compound; space group; case; theory; remark; cell volume per atom [Å³/atom]; expt.
D019 SnTi3; -; -; PET-OMAD-S (machine-learned potential); -; 17.3; -
Al4P2AsSb; Pmm2, orthorhombic; -2% uniaxial strain along [010]; r2SCAN; -; 22.8; -
GaAlCu2S4; I-4, tetragonal; -; LDA; -; 17.7; -
HfSi5C6; Pm, monoclinic; -; MACE-MPA-0 (machine-learned potential); -; 11.4; -
MnDyGe; Pnma, orthorhombic; -; PBE; -; 19.3; volume = 19.43 Å³/atom (diffraction)
PTaBr8; P2/m, monoclinic; -; r2SCAN+D3(BJ)-ATM; -; 29.3; -
Zn3PbSe2Te2; Cm, monoclinic; -1.2% biaxial strain in the (010) plane; PBE+D3; -; 28.7; -
ZnCuH3; Pm-3m, cubic; at 6 GPa; PBE; -; 8.1; -
NbTaCN; R3m, rhombohedral; +2% biaxial strain in the (10-10) plane; PET-OMat-S (machine-learned potential); -; 11.5; -
Sc2MgGeO6; P21/c, monoclinic; at 5 GPa; MACE-MPA-0 (machine-learned potential); -; 10.0; -
MoW4N5; P-6m2, hexagonal; -; PET-OMat-S (machine-learned potential); -; 10.3; -
K2SeBr6; Fm-3m; +0.5% uniaxial strain along [110]; PET-OMat-S (machine-learned potential); -; 34.2; unstrained K2SeBr6 (Fm-3m): volume = 30.91 Å³/atom (diffraction)
AlGaIn2As3P; Cm, monoclinic; +2.4% biaxial strain in the (001) plane; PET-OMat-S (machine-learned potential); -; 26.5; -
Ga4P3As; Amm2; -; PBE+D3; -; 21.1; -
SiGe; Cc, monoclinic; -1% biaxial strain in the (010) plane; CHGNet 0.3.0 (machine-learned potential); -; 21.9; -
brannerite-type copper metavanadate; C2/m, monoclinic; -; PBEsol; not the ground state; 10.7; -
Sn2Pd2TiZr; P-4m2, tetragonal; at 2 GPa; r2SCAN; -; 20.3; -
SnGe; P63mc, hexagonal; at 6 GPa; PET-MAD-S 1.6 (machine-learned potential); -; 26.4; -
BaZrGe2; Pmn21; -2% uniaxial strain along [010]; MACE-MPA-0 (machine-learned potential); -; 24.6; -
Al4Se3S; P3m1, trigonal; -; r2SCAN+D3(BJ)-ATM; -; 24.3; -
cubic rubidium selenide; -; +2.4% biaxial strain in the (110) plane; r2SCAN+D3(BJ)-ATM; -; 43.6; unstrained Rb2Se (Fm-3m): volume = 42.97 Å³/atom (diffraction)
SiSn; I-4m2, tetragonal; at 2 GPa; GFN1-xTB (tight binding); -; 18.6; -
BiCrO3; P4mm; at 6 GPa; PBEsol; -; 11.3; BiCrO3 (C2/c) at ambient pressure: volume = 11.77 Å³/atom (50 K, diffraction)
In2GaAl2P5; R3m; -; PBEsol; -; 22.3; -